half-Heusler TiPtGe (space group No. 216), (110) facet, thickness t = 8.4 Å | optB88-vdW | electron affinity: 4.46 eV
Pb3Se2Te (space group C2/c) | rev-vdW-DF2 (remark: doubtful: it includes the strain energy of another functional's geometry) | energy of formation: -0.51 eV/atom
titanium iridium oxide TiIrO4 (space group No. 65), Ti(Ir)^{0} center, relative to the pure elements, supercell of 24 atoms | PBEsol | defect formation energy: -6.75 eV
Nb4C2PS (space group No. 187), S(P)^{0} center, biaxially strained by +2.4% in the (0001) plane, cell of 32 atoms | PBE | density of states within about 0.4 eV of the Fermi level: 0.401 states/eV per atom
YNbO4 (space group P2/c), (001) surface, 7.9 Å film | r2SCAN | surface energy: 1.04 J/m2
ZrNbCN (space group No. 160), (11-20) facet, thickness t = 6.4 Å | r2SCAN (remark: doubtful: it includes the strain energy of another functional's geometry) | surface energy: 2.97 J/m2
sodium lithium vanadium oxide Na3LiV4O12 (space group No. 5) | PBEsol | energy of formation: -2.36 eV/atom
monoclinic silver carbonate, (001) facet, thickness t = 15.0 Å | PBE | surface energy: 0.31 J/m2
Na4Ta3SbO12 (space group No. 2) | SevenNet-0 (machine-learned potential) | shear modulus (Hill average): 88.53 GPa | Young's modulus (Hill average): 213.2 GPa | highest zone-centre vibration of the computed cell: 904.4 cm⁻¹ | energy of mixing from NaTaO3 and NaSbO3 in the Pnma structure: -9.088 meV/atom | Poisson's ratio (Hill average): 0.204 | longitudinal speed of sound in a polycrystal: 6.033 km/s
PtNi3GeSi3 (space group No. 6), Pd(Ni) center (next to 2 Ge, 4 Ni and 4 Si), 8.33% Pd doping | PBEsol | lattice constant a: 5.276 Å | lattice constant b: 3.459 Å | lattice constant c: 5.754 Å | mean distance from the doped site to its 10 nearest neighbours: 2.575 Å | change in volume per atom: 1.408 %
TiSi (titanium monosilicide), (010) surface slab, ~12 Å thick, outermost Ti replaced by Zr | PBE | work function: 2.80 eV
covellite copper(II) sulfide (space group No. 194), V(S)^{0} center (5-fold site), S-rich limit, 36-atom supercell | PBEsol | defect formation energy: 2.75 eV
β-indium monoselenide (space group No. 194), 2D sheet, N = 2 layers | r2SCAN+rVV10 | computed smallest direct gap: 1.471 eV; vs measured: bulk InSe (P63/mmc): band gap 1.34 eV (12 K, photoluminescence)
Cu2CdSnO4 (space group P312), neutral O vacancy (3-fold site), 24-atom cell, from the pure elements | MACE-MPA-0 (machine-learned potential) | defect formation energy: 3.75 eV
NbW3S8 (space group P-6m2), Se substituting for S (site 3 of 4), 1 in 24 | SevenNet-l3i5 (machine-learned potential) (remark: doubtful: it includes the strain energy of another functional's geometry) | substitution energy: 0.41 eV
BaSrZrTiO6 (space group No. 47) | PBE+U (remark: doubtful: the cell and its end members may not have kept one structure) | energy of mixing from Ba2ZrTiO6 and Sr2ZrTiO6 in the P4/mmm structure: 2.368 meV/atom
indium aluminum nitride InAlN2 (space group No. 156), (11-20) facet, thickness t = 5.0 Å | PBE | ionization energy: 5.13 eV
Nb2WCN2 (space group No. 156), V(N)^{0} center (next to 3 Nb and 3 W), 24-atom simulation cell | PBE | density of states within about 0.4 eV of the Fermi level: 0.395 states/eV per atom
HfZr4N5 (space group I4/m), Cl substituting for N (next to 2 Hf and 4 Zr), 1 in 20 | PBE | density of states within about 0.4 eV of the Fermi level: 0.353 states/eV per atom
lanthanum yttrium scandium oxide La2YScO6 (space group No. 146) | AM05 | volume: 14.4 Å³/atom
W (tungsten), Hf(W) center, 1 out of 32 | SCAN | density of states within about 0.4 eV of the Fermi level: 0.391 states/eV per atom
BiSbSeTe2 (space group No. 12), 2D sheet, 1-layer | PBE+D3 | mean electron mass: 0.10 m_e
calcium palladium germanide Ca2Pd2Ge (space group No. 43), (100) facet, thickness t = 9.9 Å | PBEsol | computed band gap: 0.00 eV
Ge3Si3N8 (space group No. 146), V(N)^{0} center (next to 3 Si), 28-atom simulation cell | LDA | net spin moment of the cell: 0.995 μB | largest spin moment on one atom: 0.197 μB
Sn4AsP3 (space group No. 221) | PBE+D3(BJ) | volume: 21.6 Å³/atom
Pt4Tl2P3I3 (space group No. 156) | r2SCAN (remark: doubtful: it includes the strain energy of another functional's geometry) | energy of formation: -0.29 eV/atom
Sn3Ge5 (space group R3) | LDA (remark: doubtful: it includes the strain energy of another functional's geometry) | energy of formation: 0.15 eV/atom
gallium aluminum oxide Ga3AlO6 (space group No. 146), Ge(Ga) center (site 2 of 3), 16.7% Ge doping | PBEsol (remark: doubtful) | net spin moment of the cell: 0.440 μB | largest spin moment on one atom: 0.096 μB
hafnium tantalum carbide Hf2TaC3 (space group No. 71), (010) facet, thickness t = 9.1 Å | r2SCAN | density of states within about 0.2 eV of the Fermi level: 0.190 states/eV per atom
NbS2Cl2 (space group No. 12), 2D sheet, N = 2 layers | SevenNet-0+D3(BJ) (machine-learned potential) | cleavage energy: 0.34 J/m2
Na2MgSn (space group P63/mmc), under +1.5% of biaxial strain in the (0001) plane | revPBE | computed gap between filled and empty levels: 0.000 eV
TeMoO6 (space group P4mm) | RPBE | computed band gap: 0.16 eV